Calculated properties

| Formula | Symmetry | Case | Method | Remark | Mean atomic volume [Å3/atom] | expt. |
|---|---|---|---|---|---|---|
| MgPb4Te2S2Se | C2/m | - | PET-OMAD-S (machine-learned potential) | - | 27.5 | - |
| Ti2TaGe6 | C222 | - | r2SCAN meta-GGA | - | 15.8 | - |
| Ca2Tl3Al | Cm | - | MACE-MPA-0 (machine-learned potential) | - | 27.8 | - |
| Sr3Ag2Cd2P4 | P-3m1 | - | GGA-PBEsol | - | 22.8 | - |
| La2AgCuSi2 | P-6m2 | - | MS-PBEl | - | 22.5 | - |
| Nb3Al5 | Cmmm | - | DFT-LDA | - | 15.7 | - |
| La2Rh6BC | Fm-3m | - | MACE-MPA-0 (machine-learned potential) | - | 15.5 | - |
| full-Heusler VRu2Si | - | - | GGA-PBEsol | not the ground state | 12.7 | - |
| TiSi3C4 | P-4m2 | - | GFN1-xTB (tight binding) | - | 11.3 | - |
| Cu2CdSnS2Te2 | Fmm2 | at 2 GPa | MACE-MPA-0 (machine-learned potential) | - | 25.2 | - |
| CaBi2SO3 | Cm | - | GGA-PBEsol | - | 20.5 | - |
| ordered Cd0.25Zn0.75Se0.25Te0.5S0.25 | Pm | - | r2SCAN meta-GGA | - | 26.2 | - |
| Cu2HgGeTeSSe2 | P1 | - | HISS | - | 23.5 | - |
| Ca2AgSn | P4/mmm | - | r2SCAN meta-GGA | - | 26.4 | - |
| Cs3KH4O4 | P1 | - | GGA-PBEsol | - | 16.7 | - |
| FeCo4Al3 | P4/mmm | - | GGA-PBEsol | - | 11.2 | - |
| beta-Sn | I41/amd | +2% biaxial strain in the (110) plane | r2SCAN meta-GGA | - | 28.3 | unstrained Sn (I41/amd): volume = 27.05 Å³/atom (diffraction) |
| YCu4Ag | F-43m | - | GAM | - | 16.2 | - |
| CaYB2O6 | R-3 | - | BLYP | - | 12.9 | - |
| BeAg2Br4 | I-42m | - | GFN1-xTB (tight binding) | - | 31.1 | - |
| HgSnSe | Cmme | -1% biaxial strain in the (001) plane | r2SCAN+rVV10 | - | 26.0 | - |
| La4SnPb3O4 | I4mm | - | MACE-MPA-0 (machine-learned potential) | - | 23.9 | - |
| ordered Cd0.5Hg0.5S0.5Se0.5 | P3m1 | - | PET-OMat-S (machine-learned potential) | - | 28.4 | - |
| HgPbF6 | R-3 | - | HSE06 hybrid DFT | doubtful: it relaxed to a cell whose proportions differ from the given one's by over 8% | 18.3 | - |